Simulation summary

- In3Ga2Al3N8 [P3m1]: DFT (PBE) calculated largest energy gap near the Fermi level 0.519 eV, calculated energy of the lowest unoccupied state relative to the highest occupied state 0.519 eV
- Mg3Sb2 [C2/m], neutral magnesium monovacancy (V(Mg)) (6-fold site), (10-10) biaxial strain ε = -2%, 30-atom cell, Mg-rich limit: DFT (PBEsol) energy of formation 1.8 eV
- Co3NiSi8 [Pm-3m], silver on the nickel site (Ag(Ni)), substituted fraction x = 1/4: DFT (PBEsol) electronic DOS in a window of about ±0.4 eV centered on the Fermi energy 0.281 states/eV per atom
- orthorhombic BaTiO3, neutral oxygen self-interstitial (O(i)), 30-atom simulation cell, with respect to the elemental phases: DFT (PBE) energy of formation 1.6 eV
- Tl4HF3, atomically thin sheet: revPBE (remark: doubtful) EA 2.2 eV
- GaAlN2 [P3m1], oxygen on the nitrogen site (O(N)) (site 3 of 6), substituted fraction x = 1/24: DFT (r2SCAN) (remark: doubtful) energy of substitution -0.1 eV
- KYF4 [R-3m], (11-20) facet, 10.1-Å-thick slab: DFT-LDA calculated Eg (direct) 6.551 eV
- SrCaHfRuO6 [I-4]: DFT (PBE) (remark: doubtful: it includes the strain energy of another functional's geometry) energy of mixing ΔE_mix (reference states: Sr2HfRuO6 and Ca2HfRuO6, both in space group I4/m) 4.285 meV atom⁻¹
- InGa2N3 [Cmc21], (100) facet, 5.0-Å-thick slab: HSE06@PBE calculated Eg (direct) 2.221 eV
- SnGe2SeTe2 [P3m1]: vdW-DF (remark: doubtful: it includes the strain energy of another functional's geometry) ΔEf -0.2 eV/atom
- InAlSe3 [R3c], (11-20) facet, 10.0-Å-thick slab: PW91 (remark: doubtful: it includes the strain energy of another functional's geometry) γ_surf 0.2 J/m^2
- In5GaSe6, neutral gallium-on-selenium antisite (Ga(Se)) (site 5 of 6) in a sheet, periodic cell with 36 atoms: DFT (r2SCAN) thickness between the outermost atoms 5.467 Å, average outward displacement of the defect's nearest neighbors 0.163 Å, maximum host-atom displacement 0.214 Å
- Cd2Zn2Te3Se [R3m]: MACE-MPA-0+D3(BJ) (machine-learned potential) (remark: doubtful: the cell and its end members may not have kept one structure) energy of mixing ΔE_mix (reference states: CdZnTe2 and CdZnSe2, both in space group R3m) 35.73 meV atom⁻¹
- TiWCo4 [P-6m2]: MACE-MPA-0 (machine-learned potential) elastic modulus C44 56.62 GPa
- moganite (SiO2), (001) facet, 3.4-Å-thick slab: PBE0@PBE calculated Eg (direct) 7.635 eV [observed: bulk SiO2 (P42/mnm): optical gap = 8.75 eV (single crystal, 290 K, optical absorption threshold)]
- InAlSb2 [P-4m2]: PET-MAD-S 1.6+D3(BJ) (machine-learned potential) volume per atom 32 Å3/atom